[PBE] VCoSi (Pnma): V/N = 12.0 Å³ per atom [experimental value: volume = 12.23 Å³/atom (293 K, diffraction)]
[r²SCAN+rVV10] vacancy-ordered double perovskite Rb2SnBr6 (Fm-3m): V/N = 33.0 Å³ per atom
[r2SCAN] K3Pt2O4 (Cmcm): V/N = 18.0 Å³ per atom [experimental value: volume = 18.21 Å³/atom (diffraction)]
[r²SCAN+rVV10] LaThPN4 (Pm): V/N = 14.2 Å³ per atom